Calculated properties

[PET-OMat-S (machine-learned potential)] Al3ScN4 [Pm-3m]: shear modulus (Hill average) = 174.8 GPa, Young's modulus (Hill average) = 414.9 GPa, elastic constant C11 = 386.8 GPa, elastic constant C12 = 137.4 GPa, elastic constant C44 = 219.2 GPa
[SevenNet-l3i5 (machine-learned potential)] Ga2CO [P-6m2] (remark: without LO-TO splitting): highest zone-center phonon frequency = 512 cm-1
[DFT-PBEsol] Zr2TiN3 [P-3m1]: formation energy = -1.92 eV/atom
[DFT (LDA)] Al4GaInN6 [Cm], +1.6% (100) biaxial strain: calculated smallest direct gap = 2.462 eV
[PBE+D3(BJ)] Ga4TeSe2S [P3m1], ordered P3m1 structure with 12% unlike-atom pairs: mean electron effective mass = 0.12 m_e
[MACE-MPA-0 (machine-learned potential)] antiperovskite Sc3InN [Pm-3m]: longitudinal speed of sound in a polycrystal = 6.502 km/s, transverse speed of sound in a polycrystal = 4.031 km/s, elastic Debye temperature = 505.6 K
[EAM (force field)] Fe2CoPt2Cu3 [Pmm2] (remark: without LO-TO splitting): highest zone-center phonon frequency = 274 cm-1
[PBE+D3(BJ)] Zn4MgSSe4 [Imm2]: calculated band gap = 1.48 eV
[PET-OMAD-S (machine-learned potential)] GaInHgTe4 [I-4]: shear modulus (Hill average) = 13.50 GPa, Young's modulus (Hill average) = 34.43 GPa, elastic constant C11 = 35.89 GPa, elastic constant C12 = 14.68 GPa, elastic constant C13 = 23.05 GPa, elastic constant C33 = 40.82 GPa
[HSEsol] Sc2Ge2S5, sheet: electron affinity = 4.94 eV
[PW91] SnSi2CGe2 [Imm2], +4.5% shear strain between [001] and [100]: density of states within about 0.2 eV of the Fermi level = 0.224 states/eV per atom
[PET-OMat-S (machine-learned potential)] TiVSi2 [Pmmm]: lowest optical phonon at the zone centre (negative if imaginary) = 59.38 cm⁻¹
[DFT (LDA)] GaBNP [P-6m2] (remark: doubtful: it includes the strain energy of another functional's geometry): formation energy = 1.50 eV/atom
[PBE+D3(BJ)] Mo2Se3Te [P3m1], +1.5% (0001) biaxial strain: lowest optical phonon at the zone centre (negative if imaginary) = 29.39 cm⁻¹
[PBE+D3(BJ)] Zr2TiSnTe8 [P2/m], +1% uniaxial strain along [100]: lattice constant a = 6.462 Å, lattice constant b = 7.909 Å, lattice constant c = 6.781 Å, density = 6.565 g/cm³, mean distance to the nearest neighbour = 2.820 Å, shortest distance from Te to its first shell of neighbours = 2.745 Å
[MACE-MPA-0 (machine-learned potential)] AlGaY2O6 [R3]: bulk modulus = 164 GPa
[DFT-PBEsol] L10 NiFe [P4/mmm]: density of states at the Fermi level = 0.627 states/eV per atom, mean Fermi velocity = 4.705 10⁵ m/s, spin polarisation near the Fermi level = -28.96 %, largest spin moment on one atom = 2.541 μB; vs observed: Fe0.5Ni0.5 (alloy, Fm-3m): ordered moment 2.6 μB (for Fe, neutron diffraction and magnetometry)
[DFT-PBEsol] Ti2Nb3CN4 [Immm]: lattice constant a = 3.047 Å, lattice constant b = 4.319 Å, lattice constant c = 15.39 Å, density = 7.258 g/cm³, mean distance to the nearest neighbour = 2.146 Å
[WC] zinc-blende CdTe [F-43m]: volume = 34.4 Å³/atom; vs observed: volume 34.01 Å³/atom (diffraction)
[SevenNet-0 (machine-learned potential)] TiAgAl2 [P4/mmm], at 1.5 GPa: volume = 16.3 Å³/atom
[DFT-PBE] SrO [Fm-3m], in the BaO lattice: hole mass (harmonic mean over directions) = 0.879 m_e, shear modulus (Hill average) = 21.30 GPa, Young's modulus (Hill average) = 49.89 GPa, elastic constant C11 = 32.07 GPa, elastic constant C12 = 21.88 GPa; vs observed: unstrained SrO (cubic, Fm-3m): shear modulus 59 GPa (293 K, polycrystal average from single-crystal data), Young's modulus 143 GPa (polycrystal, 293 K, isotropic average from single-crystal data)
[DFT-r2SCAN] GaAgSSe, 2D slab, in the InGaSSe lattice: density of states within about 0.2 eV of the Fermi level = 0.575 states/eV per atom
[PW91] Hg4MgS5 [I-4m2], in the CdHg4S5 lattice (remark: doubtful: so small a gap may close between the k-points): calculated band gap = 0.09 eV
[DFT-PBE] HgZnGa4S8 [C2], at 3 GPa: volume = 20.9 Å³/atom
[DFT-PBE] ReVHf [Imma]: density of states within about 0.2 eV of the Fermi level = 0.499 states/eV per atom
[SevenNet-0 (machine-learned potential)] Ni6FeCo [Cmmm]: bulk modulus = 189 GPa
[DFT-r2SCAN] Zn3HgCdS5 [R3m], -0.8% (0001) biaxial strain: volume = 21.7 Å³/atom
[PBE0] InGaP2 [P-4m2], on the lattice of InGaAs2: calculated band gap = 1.63 eV; vs observed: unstrained Ga0.5In0.5P (alloy, F-43m): band gap 1.9 eV (298 K, direct, random alloy (disordered Ga/In))
[BLYP] MnAu [Pm-3m] (remark: not the ground state): density of states within about 0.2 eV of the Fermi level = 0.554 states/eV per atom, mean Fermi velocity = 6.721 10⁵ m/s, spin polarisation near the Fermi level = -44.39 %, largest spin moment on one atom = 4.111 μB; vs observed: MnAu (CsCl type, tetragonally distorted at room temperature, P4/mmm): ordered moment 4.6 μB (for Mn, extrapolated to 0 K)
[DFT-PBE] VYB4 [Pbam]: lattice constant a = 6.006 Å, lattice constant b = 11.63 Å, lattice constant c = 3.444 Å
[DFT-PBEsol] Pb2TeO5 [C2/c]: mean electron effective mass = 0.48 m_e
[DFT (LDA)] SnSi3O8 [C2/m], -2% uniaxial strain along [010] (remark: doubtful: it includes the strain energy of another functional's geometry): energy relative to the unstrained cell = 2.030 meV/atom